CoAgSn4 (P4/mmm), on the lattice of CoCuSn4 by r2SCAN meta-GGA -> density of states within about 0.2 eV of the Fermi level 0.391 states/eV per atom
VInCaF<sub>6</sub> (P312) by DFT (PBEsol) -> volume 17.4 Å³/atom
Nd<sub>3</sub>LaBa<sub>4</sub>N<sub>4</sub> (I4mm) by HSE12 -> density of states within about 0.4 eV of the Fermi level 0.469 states/eV per atom, spin polarisation near the Fermi level 34.64 %, largest spin moment on one atom 2.986 μB
fcc iridium, [111] axis strained uniaxially by -1.5% by DFT (PBEsol) -> resistivity from phonons at 300 K (in the basal plane) 4.138 μΩ cm, resistivity from phonons at 300 K (along c) 4.201 μΩ cm, electron-phonon coupling constant λ 0.389, electrons' mean free path at 300 K 9.454 nm [measured: unstrained Ir (Fm-3m): resistivity = 4.7 μΩ cm (polycrystal, 273 K, handbook value), resistivity = 5.3 μΩ cm (293 K), electron–phonon coupling constant = 0.34 (by McMillan's formula, from Tc and Debye temperature with mu* = 0.13)]